Cu2In2TeS3 in C2 by r²SCAN with independent particles and HSE06's gap, at long wavelengths → long-wavelength birefringence in the independent-particle approximation 0.056, n(0) (IPA) 2.90
InAl₂Sb₃ in Imm2, carriers: electrons by PBEsol, with the gap widened to HSE06's → electronic part of the relative permittivity after widening the bandgap to that of HSE06 11.1, static permittivity εs (HSE06-corrected band gap) 12.6
Cs₂SnCl₄ in I4/mmm by HSE06 → calculated Eg^dir 1.97 eV
cubic hafnium(IV) nitride by Boltzmann equation in r²SCAN → off-diagonal fraction κOD/κL at 300 K (BTE, r2SCAN) 8.91 %, lattice thermal conductivity anisotropy ratio κ_max/κ_min at 300 K (BTE, r2SCAN) 1.00, lowest principal lattice thermal conductivity at 300 K from the phonon Boltzmann equation with r2SCAN force constants 6.65 W/mK, average phonon broadening relative to mode frequency at 300 K from the BTE with the r2SCAN functional 1.37 %, BTE-calculated mean phonon thermal conductivity κph at 300 K using the r²SCAN functional 6.65 W/mK
MnFe₂ in Fd3̄m by r2SCAN → largest site-resolved magnetic moment 4.11 μ_B, saturation magnetic polarisation Js 1.42 T, magnitude of the spin polarisation of the Fermi-level density of states 62 %, energy of the lowest non-ferromagnetic order relative to the ferromagnetic state -59 meV per magnetic atom
Ir₂ZnSn₂ in Pmmn by PBEsol → volume 18.0 Å^3/atom
Se₂S in C2, temperature: 600, bands: hse06, carriers: electrons, doping: 19 by perturbation theory (r²SCAN) → high-frequency dielectric constant ε∞ used in the AMSET calculation 8.2
potassium molybdate in C2/m by HSE06 → calculated Eg^dir 6.02 eV
ZrNb₂C₃ in P4/nmm by r2SCAN → theoretical density 7.33 g/cm³, E_coh 7.64 eV atom⁻¹, DOS at EF 0.31 per eV per atom
Mg3BiSb in R3m by HSE06+D3 → calculated band gap 0.70 eV
Te8S in C2, temperature: 600, bands: hse06, carriers: holes, doping: 19 by strained cells' stresses (r²SCAN) → longitudinal elastic constant cl (input to AMSET) 29 GPa
Bi₄As₂S₃ in P3̄m1 by HSE06+D3 → calculated band gap 0.89 eV
Al₂SbTe in P3̄m1, temperature: 300 by Boltzmann equation in PET-MAD, on a structure that the potential relaxed and DFT didn't → proportion of lattice thermal conductivity due to interband phonon tunnelling at 300 K (Boltzmann transport, machine-learned interatomic potential) 0.00 %, MLIP-BTE ratio of four-phonon to total scattering for heat-conducting modes at T = 300 K 11.0 %, MLIP-BTE mean free path Λ50 at 50% thermal conductivity accumulation at 300 K 132.4 nm, a-axis lattice thermal conductivity at 300 K (BTE, machine-learned potential) 24.31 W/mK, lattice thermal conductivity along the b axis at 300 K from the Boltzmann transport equation with a machine-learning potential 24.31 W/mK, c-axis phonon thermal conductivity κph at T = 300 K (Boltzmann transport equation, MLFF) 0.99 W/mK
KLuMg6S8 in Fm-3m by r2SCAN → enthalpy of formation -1.68 eV atom⁻¹
beryllium silicate in P4̄2m by r2SCAN → volume 8.3 Å^3/atom; vs expt.: Be2SiO4 (R-3): volume = 8.75 Å³/atom (298 K, diffraction)
KSnS₂ in R3̄m by r2SCAN → smallest eigenvalue of the plasma frequency tensor 0.75 eV, intermediate-to-maximum principal plasma frequency ratio 1, solar absorptance of a flat surface 73 %, visible light transmittance of a film 200 nm thick 35 %, −ε1/ε2 at 555 nm 0.00, R at 555 nm 23 %
LaAuPb in P6₃mc by r2SCAN → net spin moment 0.00 Bohr magnetons per atom
KPtSi₂P in I4mm, (105) surface by PBEsol → specific surface energy 0.67 J m⁻²
Fe7CoAl2Si6 in R-3m, spin-orbit: if heavy by r2SCAN → phonon-limited resistivity at 300 K along the most conductive direction (r2SCAN, with any spin-orbit correction) 3.15 uOhm cm, resistivity along the most resistive direction divided by that along the least resistive (r²SCAN, any spin-orbit correction included) 1.05, electrical resistivity due to phonon scattering at 77 K in the Ziman approximation, using r2SCAN with any correction for spin-orbit interaction 0.22 uOhm cm, temperature coefficient of the phonon-limited resistivity at 300 K (r2SCAN, with any spin-orbit correction) 0.462 % per K, Drude relaxation time at 300 K (r2SCAN, with any spin-orbit correction) 103.0 fs, ħω_p (r2SCAN, incl. any SOC correction) 3.82 eV
Sc2O3 in C2/m by DD-r²SCANH → difference between the lowest direct and fundamental band gaps (E_dir − Eg) in DD-r2SCANH 0.18 eV
Rb₆MnInO₆ in P2₁ by r²SCANh (remark: the magnetic order is undecided) → net spin moment 0.00 Bohr magnetons per atom
KNaTlBi in P4/nmm by r2SCAN → net spin moment 0.00 Bohr magnetons per atom
Nb₃C₂H in Immm by r2SCAN → volume 10.9 Å^3/atom
Al₂GeTe in I4̄2d, (110) surface by r²SCAN+rVV10 → VBM depth below vacuum 5.05 eV
NaMn₂Te₃ in P6₃/mmc by r2SCAN (remark: the magnetic order is undecided) → net spin moment 1.50 Bohr magnetons per atom
RuPt in P4/nmm, (102) surface by r2SCAN → specific surface energy 2.22 J m⁻²
Co₃Ga₃O₈ in R3̄m, temperature: 300 by Boltzmann equation in the hybrid HSE06 → mean relative phonon linewidth at 300 K (BTE, HSE06) 1.12 %, proportion of lattice thermal conductivity due to interband phonon tunnelling at 300 K (Boltzmann transport, HSE06) 1.45 %
CsGaP2 in P21/c by HSE06 → calculated Eg^dir 2.66 eV
MoZn₂Ga in P4/mmm by r2SCAN (remark: the magnetic order is undecided) → largest site-resolved magnetic moment 0.47 μ_B, saturation magnetic polarisation Js 0.11 T, magnitude of the spin polarisation of the Fermi-level density of states 52 %, energy of the lowest non-ferromagnetic order relative to the ferromagnetic state 1 meV per magnetic atom
AcNiGe₂Si in I4mm by PBEsol → ρ(300 K) for 8 nm × 8 nm wire 22.7 uOhm cm
CsNbO₂F₂ in Pc by r2SCAN → G-modulus 25 GPa, Young's modulus 65 GPa
CoBO₃ in R3̄c, temperature: 300 by PBEsol → maximum directional κ_lat at T = 300 K from the phonon BTE with PBEsol force constants 59.86 W/mK, κl,avg (300 K, isotopically pure, BTE, PBEsol) 59.02 W/mK, four-phonon scattering fraction for heat-carrying phonons at 300 K (BTE, PBEsol) 2.5 %, MFP above which phonons contribute half of κL at 300 K from the Boltzmann transport equation with PBEsol 93.4 nm, κL along a at 300 K (PBEsol, phonon BTE) 59.86 W/mK, κL along b at 300 K (BTE, PBEsol) 59.86 W/mK